{"compound": "Mo5RuCuAl", "space_group": "No. 25", "method": "GGA-PBEsol", "elastic Debye temperature [K]": 485.1}
{"compound": "Y3Zn2In", "space_group": "No. 123", "method": "HSE12s", "volume [Å³/atom]": 24}
{"compound": "Mg2BeHgS4", "space_group": "No. 160", "method": "GGA-PBEsol", "bulk modulus [GPa]": 63}
{"compound": "B3PN2", "space_group": "No. 63", "method": "rVV10", "volume [Å³/atom]": 12}
{"compound": "Ta2NbAu", "space_group": "No. 123", "method": "HSE", "calculated band gap [eV]": 0.0}
{"compound": "Sc3ZrN4", "space_group": "No. 65", "method": "MACE-MPA-0 (machine-learned potential)", "volume [Å³/atom]": 12}
{"compound": "Li2ClI", "space_group": "No. 122", "system": "-3% (001) biaxial strain", "method": "r²SCAN", "energy relative to the unstrained cell [meV/atom]": 3.200, "mean in-plane stress, positive in tension [GPa]": -0.691}
{"compound": "BiAsSe", "space_group": "C2/m", "method": "r²SCAN+D3(BJ)", "remark": "without LO-TO splitting", "highest zone-center phonon frequency [cm-1]": 224}
{"compound": "cubic nitrogen dioxide", "method": "r²SCAN+D3(BJ)", "calculated band gap [eV]": 3.2}
{"compound": "cubic calcium metasilicate perovskite", "space_group": "No. 221", "system": "+4.5% (110) biaxial strain", "method": "r²SCAN", "remark": "doubtful: two programs disagree under PBEsol", "static dielectric constant": 52, "experiment": "unstrained CaSiO3 (wollastonite, P-1): static permittivity = 6.17 (293 K)"}
{"compound": "lithium tetraiodogallate", "space_group": "No. 82", "method": "r²SCAN", "static dielectric constant": 5}
{"compound": "Ga3AlP4", "space_group": "No. 160", "system": "uniaxially strained by -1.6% along [0001]", "method": "r²SCAN", "calculated band gap [eV]": 1.7}
{"compound": "rock-salt GaN", "space_group": "Fm-3m", "system": "-1% uniaxial strain along [001]", "method": "r²SCAN0", "calculated smallest direct gap [eV]": 5.202, "experiment": "unstrained GaN (wurtzite, P63mc): band gap = 3.4 eV (optical)"}
{"compound": "Ta2Al3", "space_group": "No. 83", "method": "optB88-vdW", "calculated band gap [eV]": 0.0}
{"compound": "Al2Ti4O11", "space_group": "No. 2", "method": "r²SCAN+D3(BJ)", "static dielectric constant": 12}
{"compound": "Mg2CdZn2Se5", "space_group": "No. 44", "method": "GGA-PBEsol", "formation energy [eV/atom]": -0.9}
{"compound": "La4GaPS2", "space_group": "No. 10", "method": "DFT-LDA", "formation energy [eV/atom]": -1.7}
{"compound": "HfZrCo2As2", "space_group": "No. 115", "method": "BEEF-vdW", "volume [Å³/atom]": 17}
{"compound": "ZrSn2Te6", "space_group": "No. 148", "method": "DFT-LDA", "elastic constant C33 [GPa]": 47.60, "elastic constant C44 [GPa]": 5.26, "Poisson's ratio (Hill average)": 0.402}
{"compound": "Co4Al3Sn", "space_group": "No. 123", "system": "in the Co4Al3Ge lattice", "method": "DFT-LDA", "net magnetic moment [μB/atom]": 0.1}
{"compound": "NiGa2Se4", "space_group": "I-42m", "method": "DFT-LDA", "density of states within about 0.4 eV of the Fermi level [states/eV per atom]": 0.761, "largest spin moment on one atom [μB]": 0.000}
{"compound": "MgGeN2", "space_group": "Cm", "method": "SevenNet-l3i5+D3(BJ) (machine-learned potential)", "formation energy [eV/atom]": -0.6}
{"compound": "Ni4Mg3In5", "space_group": "No. 215", "system": "in the Pt4Mg3In5 lattice", "method": "OFR2", "calculated band gap [eV]": 0.0}
{"compound": "Au8MnCu3", "space_group": "No. 12", "method": "GGA-PBEsol", "volume [Å³/atom]": 15}